Mn3Sr2As2O2(100) in No. 139, 3.9-Å-thick slab
functional: DFT-r2SCAN
spin polarisation near the Fermi level: 4.37 %
largest spin moment on one atom: 4.405 μB

GaCuIrV, film with its surfaces parallel to the (110) planes, about 10 Å thick, with gold in place of the outermost copper
functional: HISS
remark: doubtful: a missing or small moment may come from starting with too little spin, or none
work function: 5.35 eV

Ni3La2Si2(001) in No. 12, 11.9-Å-thick slab
functional: r2SCAN+rVV10
density of states within about 0.2 eV of the Fermi level: 0.661 states/eV per atom

BiCsSTe in No. 160
functional: r2SCAN+D4
formation energy: -0.83 eV/atom

Al5AsSb4 in No. 82, H_i^{×}, 40 atoms per supercell
functional: DFT-PBEsol
remark: doubtful: the moment doesn't fit the electron count, so bands are partly filled on this k-mesh
net spin moment of the cell: 0.503 μB
largest spin moment on one atom: 0.029 μB

WN in Pm-3m, neutral H interstitial, 48-atom cell, N-rich
functional: MACE-MPA-0 (machine-learned potential)
formation energy: 0.02 eV

GaZnAg6 in No. 123, Ge_Ga, substitution level 1/4
functional: DFT-r2SCAN
lattice constant a: 4.071 Å
lattice constant c: 8.096 Å
mean distance from the doped site to its 12 nearest neighbours: 2.898 Å
change in volume per atom: 0.450 %

SnAl2ZnN4 in No. 6, v_Sn^{×}, 32 atoms per supercell
functional: DD-RSH-CAM
net spin moment of the cell: 4 μB
largest spin moment on one atom: 0.820 μB

SnPd2Pt2, film with its surfaces parallel to the (100) planes, film thickness ca. 9 Å, Miller indices {100} in the underlying tetragonal lattice, Co substitution at the outermost Pd positions
functional: DFT-HSE06
density of states within about 0.2 eV of the Fermi level: 0.421 states/eV per atom
spin polarisation near the Fermi level: -0.68 %
largest spin moment on one atom: 2.546 μB

Ti2SiGe in No. 47
functional: DFT-PBEsol
density of states within about 0.4 eV of the Fermi level: 0.633 states/eV per atom

Ir2CuZn in P4mm, neutral Zn-on-Ir antisite (next to 4 Cu and 8 Ir), 32-atom cell
functional: TM
density of states within about 0.4 eV of the Fermi level: 0.661 states/eV per atom

Ni4Pt7(100) in No. 2, 4.5-Å-thick slab
functional: PBEsol+SOC
work function: 5.52 eV

MnTiTe4 in No. 164, Ti_Te^{×} (next to 3 Mn), 24-atom supercell, referenced to the pure elements
functional: rVV10
remark: doubtful
formation energy: 1.36 eV

Hf2VN3 in P-3m1
functional: DFT-HSE06
remark: doubtful
density of states within about 0.4 eV of the Fermi level: 0.371 states/eV per atom

K2S2O5 in No. 11, N_O (site 1 of 3), substitution level 1/20
functional: DFT-r2SCAN
calculated widest gap near the Fermi level: 2.354 eV
calculated gap between filled and empty levels: 1.023 eV

IrAl3 in P42/mnm
functional: DFT-r2SCAN
formation energy: -0.61 eV/atom

Ba2In2Bi2P in C2/m, (010) surface, 8.6 Å film
functional: HISS
remark: doubtful: it includes the strain energy of another functional's geometry
surface energy: 0.41 J/m2

SnAu2Ba2(100) in No. 71, 9.5-Å-thick slab
functional: DFT-r2SCAN
mean distance to the nearest neighbour: 2.996 Å
distance between the film's outermost nuclei: 7.525 Å
shortest distance between two atoms: 2.697 Å

RhCaGe3 in No. 107, Cd_Ca, substitution level 1/5
functional: PET-OMAD-S (machine-learned potential)
substitution energy: 2.78 eV

L12-ordered Pt3Co, Rh_Co, substitution level 1/8
functional: SOGGA
remark: doubtful
net spin moment of the cell: 20.57 μB

GaAg2Ca4(0001) in No. 166, 8.3-Å-thick slab
functional: DFT-r2SCAN
mean distance to the nearest neighbour: 3.086 Å
distance between the film's outermost nuclei: 6.261 Å
shortest distance between two atoms: 3.053 Å

Ti3ZnAl in Cmcm, (010) surface, 10.3 Å film
functional: DFT (LDA)
density of states within about 0.2 eV of the Fermi level: 1.610 states/eV per atom

ScS(10-10) in No. 194, 9.2-Å-thick slab
functional: DFT-HSE06
calculated band gap: 0.00 eV
experiment: bulk ScS (Fm-3m): band gap = 0 eV (a metal, no gap)

Cu2CdGeSSe3 in Cm
functional: PET-OMat-S (machine-learned potential)
shear modulus (Hill average): 22.94 GPa
Young's modulus (Hill average): 60.92 GPa
Poisson's ratio (Hill average): 0.328
longitudinal speed of sound in a polycrystal: 4.123 km/s
transverse speed of sound in a polycrystal: 2.087 km/s
elastic Debye temperature: 245.3 K